DFT results

formula  symmetry  theory  computed smallest direct gap [eV]  experiment
SnGe7  P-4m2  HSEsol  0.223  SnGe7 (alloy, Fd-3m): band gap 0.49 eV (film, 4 K, photoluminescence peak)